Simulation summary

- Mn4MoBa5O15 (Cmmm, no. 65): PBE+U maximum atom-resolved spin moment 3.810 μB
- RbMnPdF5 (Imma): r2SCAN maximum atom-resolved spin moment 4.560 μB
- NbFeBa2O6 (I4/mmm, no. 139): r2SCAN maximum atom-resolved spin moment 4.119 μB, configurational energy relative to the ordered P4/mmm structure containing 33% unlike pairs -33.81 meV/atom
- VTiO4 (Cmmm, no. 65): HSE06+D3(BJ)-ATM maximum atom-resolved spin moment 0.793 μB
- AgCu2F3 (P-3m1, no. 164): PBEsol maximum atom-resolved spin moment 0.157 μB
- NiVAsO6 (Cc): HSE06 maximum atom-resolved spin moment 1.695 μB
- VKF5 (Pmc2_1, no. 26): r2SCAN maximum atom-resolved spin moment 0.960 μB
- Ge2VBiS5 (P3m1, no. 156), P = 1.5 GPa: r2SCAN+rVV10 maximum atom-resolved spin moment 1.945 μB
- Li2NiMn3O8 (R-3m), +0.5% biaxial strain in the (0001) plane: PBE (remark: not the ground state) maximum atom-resolved spin moment 2.460 μB, strain energy per atom 0.456 meV/atom, mean in-plane normal stress in the tension-positive convention 1.417 GPa; vs experiment: LiNi0.5Mn1.5O4 (P4332): ordered moment = 2.8 μB (for Mn, at 5 K, by neutron diffraction, on a powder)
- rhombohedral CrLaO3: PBE maximum atom-resolved spin moment 2.606 μB; vs experiment: CrLaO3 (perovskite, Pnma): ordered moment = 2.8 μB (for Cr)
- NiI3O9 (P3, no. 143): PBE+U maximum atom-resolved spin moment 2.150 μB
- RbNa7Mn2O6 (C2/m): PBE+U maximum atom-resolved spin moment 4.440 μB